Simulation summary

Task: estimate the PBE result for Cu2PbTiO4 (space group I-4m2, tetragonal) (external pressure of 5 GPa) (remark: doubtful).
Answer: N(E) within ~0.2 eV of E_F 0.291 states/eV per atom

Q: What does PET-OMat-S (machine-learned potential) give for ZrNiSi2 (space group Pmn2_1, orthorhombic) ([001] axis strained by +3%, remaining dimensions unchanged)?
A: The strain energy is 6.777 meV atom⁻¹ and the longitudinal stress in uniaxial tension (+) or compression (−) is 4.869 GPa.

Task: estimate the PBE result for ordered AlP0.8As0.2 (space group I-4, tetragonal).
Answer: calculated E_g 1.54 eV

Task: estimate the r2SCAN result for Be (space group Im-3m, cubic) (remark: doubtful: it includes the strain energy of another functional's geometry).
Answer: E − E_hcp 93.49 meV atom⁻¹

Task: estimate the PBE+D3(BJ) result for Zr2VSe3Te3 (space group P3m1, trigonal).
Answer: mean atomic volume 24.5 Å³/atom

Q: What does PBE give for Hf2AuCuSi4 (space group P-4m2, tetragonal) ((110) plane strained biaxially by +1.6%)?
A: The N(E) within ~0.2 eV of E_F is 0.393 states/eV per atom.

Task: estimate the GLLB-SC result for ordered Ba3Si0.5Ge0.5O5 (space group I-42m, tetragonal) ((110) plane strained biaxially by +1%).
Answer: effective mass of electrons 0.55 m₀

Q: What does MACE-MPA-0+D3(BJ) (machine-learned potential) give for hexagonal-diamond Ge ((10-10) plane strained biaxially by -0.8%)?
A: The lowest optical-branch frequency at the BZ center (negative for an imaginary mode) is 72.00 cm^-1.

Task: estimate the PBEsol result for Al6P5As (space group P-4m2, tetragonal) (at the lattice parameters of Ga6P5As).
Answer: mean distance to the closest neighbouring atom 2.364 Å and Al-site bond length averaged over the 4 nearest neighbours 2.369 Å

Task: estimate the PBE result for MnFeNi2 (space group P4/mmm).
Answer: net magnetic moment μ 0.00 μ_B/atom

Task: estimate the r2SCAN result for SrRuO3 (space group I4/mcm, tetragonal) ([100] axis strained by +2.4%, remaining dimensions unchanged).
Answer: N(E) within ~0.2 eV of E_F 0.267 states/eV per atom, spin polarisation in the vicinity of the Fermi level -82.16 %, highest spin moment of any atom 1.444 μB, strain energy 5.557 meV atom⁻¹ and longitudinal stress in uniaxial tension (+) or compression (−) 6.353 GPa
Measurements on SrRuO3 (Pnma) find an ordered moment of 1.4 μB (for Ru, at a low temperature, by neutron diffraction, on a powder).

Q: What does r2SCAN give for WCrO6 (space group P4mm) (on the lattice of WMoO6)?
A: The mean distance to the closest neighbouring atom is 1.743 Å and the Cr-site bond length averaged over the 5 nearest neighbours is 1.768 Å.